Computed values

Formula, Space group, Case, Theory, Calculated E_g (direct) [eV], expt.
lutetium oxybromide (LuOBr), No. 129, fixed LaOBr cell, DFT (PBEsol), 3.223, -
cubic lithium sulfide, -, -, HSE06 hybrid DFT, 5.358, -
hexagonal gallium phosphide, -, -, GW (G0W0 from PBE), 2.019, "GaP (wurtzite, P63mc): band gap = 2.13 eV (nanostructure, 4 K)"
Al8P4As3Sb, No. 156, -, r2SCANh, 1.427, -